InSbTe3, sheet, -1% uniaxial strain along a shortest lattice vector | DFT (PBE) (remark: doubtful: the cells may differ in a second way, such as a distortion that only some of them made, so their differences needn't come from the stated change) | E(ε) − E(0) -1.541 meV/atom | uniaxial membrane stress (negative in compression) 0.258 N/m
TiBiFe₂O₆ in R3 | DFT (PBE) (remark: not the ground state) | average volume per atom 12.0 Å³/atom
WMoSe2Te2 in P-6m2, -0.5% biaxial strain in the (0001) plane | rev-vdW-DF2 | a-axis length 3.395 Å | unit-cell parameter c 13.65 Å | calculated density 8.448 g/cm³ | mean distance to the closest neighbouring atom 2.637 Å | min. Se–1NN distance 2.565 Å | longest Se bond length in the first coordination shell 2.565 Å
GeSi4 in R3m, -1% uniaxial strain along [0001] | PW91 | calculated minimum direct band gap 1.111 eV
Sc₃TaO₇ in C222₁ | DFT (PBE) | calculated bandgap 3.48 eV
MoSeTe in R3m | r2SCAN+rVV10 | hole effective mass m_h* harmonically averaged over directions 0.982 mₑ
Ca₃BN₂Br₃ in R32 | DFT-LDA | calculated bandgap 3.25 eV
ordered Sc₀.₆₂₅Al₀.₁₂₅In₀.₂₅N in P2, under biaxial strain of -0.75% in the (001) plane | mBJ | hole effective mass m_h* harmonically averaged over directions 0.894 mₑ
cubic Laves phase lanthanum dialuminide | PET-MAD-S 1.6 (machine-learned potential) | formation energy per atom -0.54 eV atom⁻¹; vs measured: formation enthalpy -36 kcal/mol (298 K)
Rb₂SCl₃I₃ in R3m | DFT (PBEsol) | formation energy per atom -0.92 eV atom⁻¹
Ta3VS10 in Pmm2, at 4 GPa | DFT (PBE) | a-axis length 4.558 Å | b lattice parameter 8.683 Å | unit-cell parameter c 7.477 Å | calculated density 5.130 g/cm³ | mean distance to the closest neighbouring atom 2.295 Å | min. Ta–1NN distance 2.247 Å
zinc tin nitride (ZnSnN₂) in P-6m2, constrained to the ZnGeN₂ lattice | PBE+D3(BJ) | mean distance to the closest neighbouring atom 1.878 Å | average Sn-site bond length (3 nearest neighbors) 1.878 Å
TaW₂Co₂ in I4/mmm | MACE-MPA-0 (machine-learned potential) | lowest optical-branch frequency at the BZ center (negative for an imaginary mode) 78.79 cm^-1
Be3MnCoZn3 in P-4m2 | MACE-MPA-0 (machine-learned potential) | average volume per atom 11.1 Å³/atom
trigonal tellurium, +0.75% shear, axes [1-100] and [11-20] | PBE+D3(BJ) | mean distance to the closest neighbouring atom 2.916 Å | min. Te–1NN distance 2.916 Å | longest Te bond length in the first coordination shell 2.918 Å
Ni₂SnBi in P-6m2 | DFT (PBE) | density of electronic states g(E) within roughly 0.2 eV on either side of the Fermi level 0.543 states/eV per atom
SnMoSe₄, freestanding sheet, uniaxial ΔL/L_0 = +0.8% along the in-plane direction orthogonal to a shortest lattice vector | RPBE | calculated bandgap 0.00 eV
PtTe2 in P-3m1 | rev-vdW-DF2 | lowest optical-branch frequency at the BZ center (negative for an imaginary mode) 104.0 cm^-1
rutile-type zirconium(IV) oxide | DFT-LDA | calculated minimum direct band gap 3.554 eV; vs measured: ZrO2 (monoclinic, P21/c): smallest direct gap 5.3 eV (electron energy loss spectroscopy)
ordered Sn₀.₅Ge₀.₂₅Si₀.₂₅Se₂ in Pmmm | DFT (PBE) | density of electronic states g(E) within roughly 0.4 eV on either side of the Fermi level 0.464 states/eV per atom
CdSb in Pbca | DFT (PBE) | a-axis length 6.601 Å | b lattice parameter 8.415 Å | unit-cell parameter c 8.720 Å | calculated density 6.422 g/cm³ | mean distance to the closest neighbouring atom 2.854 Å | min. Sb–1NN distance 2.853 Å; vs measured: a = 6.47 Å (300 K, on the paper's own axes), density 6.66 g/cm³
Zr3HfO8 in P-4m2, -2% biaxial strain in the (001) plane | PET-OMat-S (machine-learned potential) | E(ε) − E(0) 15.98 meV/atom | average in-plane normal stress (+ tensile, − compressive) -11.41 GPa
Co₆PtNi in P-6m2, -1% uniaxial deformation along [11-20] | DFT (PBEsol) | net spin moment 1.35 μ_B/atom
scandium orthoaluminate (ScAlO₃) in R3m | DFT (r2SCAN) | average volume per atom 10.4 Å³/atom; vs measured: ScAlO3 (Pnma): volume 9.30 Å³/atom (293 K, diffraction)
Ta₅C₆ in P6₃/mcm | PET-OMAD-S (machine-learned potential) | bulk modulus B 251 GPa
YBaCuFeO₅ in P4mm | DFT (r2SCAN) | net spin moment 0.53 μ_B/atom
TaNbMo2P4 in Amm2 | DFT (PBE) | formation energy per atom -0.82 eV atom⁻¹
TiVCo₂Si₂ in Pmn2₁, under biaxial strain of -0.75% in the (001) plane | DFT (r2SCAN) | density of electronic states g(E) within roughly 0.4 eV on either side of the Fermi level 0.698 states/eV per atom | E(ε) − E(0) 1.582 meV/atom | average in-plane normal stress (+ tensile, − compressive) -2.832 GPa
GdNi₅Ge in P6₃/mmc | PBE+U | largest local magnetic moment (spin contribution) 6.900 Bohr magnetons
Pb₂SbVO₆ in Amm2, +1% uniaxial deformation along [010] | MACE-MPA-0 (machine-learned potential) | average volume per atom 13.6 Å³/atom
Zn2NCl, sheet | LAK (remark: doubtful) | ionization energy 4.17 eV
Al3NPAs in P3m1 | DFT (PBEsol) | a-axis length 3.650 Å | unit-cell parameter c 9.118 Å | calculated density 3.170 g/cm³ | mean distance to the closest neighbouring atom 2.158 Å